At the EAM (force field) level, intermetallic Ti2WAl9 in Fmmm (remark: doubtful: it relaxed to a cell whose proportions differ from the given one's by over 8%) shows a volume per atom of 16.8 Å³ per atom.
At the PBEsol level, Ca2Zn3O5 in R3m shows a volume per atom of 13.8 Å³ per atom.
According to PET-OMAD-S+D3(BJ) (machine-learned potential), LaBr2I in R-3m has a volume per atom of 31.5 Å³ per atom.
At the HSE06 level, alarsite (AlAsO4) (under biaxial strain of -0.75% in the (0001) plane) shows a volume per atom of 14.1 Å³ per atom. Experiment gives unstrained AlAsO4 (P3121) a volume of 13.66 Å³/atom (diffraction).
According to r2SCAN, Cu2B2S3Se in C2 (under biaxial strain of -2% in the (001) plane) has a volume per atom of 14.4 Å³ per atom.
At the AM05 level, Ag5BrI4 in I4/mmm (-2% biaxial strain in the (110) plane) shows a volume per atom of 26.4 Å³ per atom.
At the LDA level, the silver cadmium aluminum telluride AgCd2AlTe4 in I-42m (under 3 GPa pressure) shows a volume per atom of 29.7 Å³ per atom.
According to r²SCAN+rVV10, In2Ga4NP4As in P1 (under biaxial strain of -1% in the (100) plane) has a volume per atom of 20.1 Å³ per atom.
According to HISS, intermetallic V2Mn in I4/mmm (under biaxial strain of -1% in the (110) plane) has a volume per atom of 11.7 Å³ per atom.
At the WC level, In3GaP2Sb2 in Cm shows a volume per atom of 28.7 Å³ per atom.
At the PBEsol level, Ga4AlNSb4 in R3m shows a volume per atom of 25.3 Å³ per atom.
At the mBEEF level, half-Heusler MgCuSb in F-43m shows a volume per atom of 19.4 Å³ per atom. As measured, MgCuSb (F-43m) has a volume of 19.55 Å³/atom (diffraction).
At the LDA level, In2CS in I-42d shows a volume per atom of 20.2 Å³ per atom.
At the r²SCAN+D3(BJ)-ATM level, intermetallic PdMgSn in F-43m shows a volume per atom of 20.6 Å³ per atom.
According to r2SCAN, Ga3BP3Sb in Amm2 has a volume per atom of 20.0 Å³ per atom.
At the MACE-MPA-0 (machine-learned potential) level, intermetallic Ta2NbWAg2 in Cmmm shows a volume per atom of 18.0 Å³ per atom.
According to r2SCAN, intermetallic Au2AgCuIn2 in C2 has a volume per atom of 18.4 Å³ per atom.
According to MS2, Al4SiC4 in P63mc (under uniaxial strain of +2% in the [1-100] direction) has a volume per atom of 11.4 Å³ per atom. In experiments on unstrained Al4SiC4 (P63mc), the volume is 11.20 Å³/atom (298 K, diffraction).
At the PBEsol level, AlInWO6 in P312 (+1% biaxial strain in the (10-10) plane) shows a volume per atom of 10.6 Å³ per atom.
According to r2SCAN, intermetallic Nb2Co in I4/mmm has a volume per atom of 15.8 Å³ per atom.
At the PET-MAD-S 1.6 (machine-learned potential) level, intermetallic Ru7Rh in Cmm2 shows a volume per atom of 13.5 Å³ per atom.
According to SevenNet-0 (machine-learned potential), the lutetium gallium fluoride LuGaF6 in R-3 has a volume per atom of 16.0 Å³ per atom.
At the rev-vdW-DF2 level, the copper silver indium selenide CuAgIn2Se4 in I-4 shows a volume per atom of 26.6 Å³ per atom.
According to rigid-ion Morse (force field), the barium strontium oxide BaSr5O6 in P-62m has a volume per atom of 17.8 Å³ per atom.
According to MACE-MPA-0 (machine-learned potential), intermetallic Ru3Rh2Ag in P3m1 has a volume per atom of 14.5 Å³ per atom.
According to MACE-MPA-0 (machine-learned potential), Sr4La2AlInO2 in I4/mmm has a volume per atom of 26.8 Å³ per atom.
At the LDA level, the indium aluminum selenide InAlSe2 in P-1 shows a volume per atom of 25.0 Å³ per atom.
At the r2SCAN level, Ca2TlInBr5Cl in P1 shows a volume per atom of 34.2 Å³ per atom.
At the r²SCAN+rVV10 level, the niobium arsenide NbAs in I41md shows a volume per atom of 17.6 Å³ per atom. Measurements on NbAs (I41md) find a volume of 17.39 Å³/atom (diffraction).
At the r²SCAN+SOC level, stannite-type Cu2ZnSnS4 shows a volume per atom of 19.8 Å³ per atom. In experiments on Cu2ZnSnS4 (I-4), the volume is 20.02 Å³/atom (293 K, diffraction).
At the PBEsol level, SnGeO4 in Pmmm (under uniaxial strain of +4.5% in the [100] direction) shows a volume per atom of 11.0 Å³ per atom.
At the TM level, the yttrium zirconium arsenide YZrAs2 in R-3m shows a volume per atom of 21.8 Å³ per atom.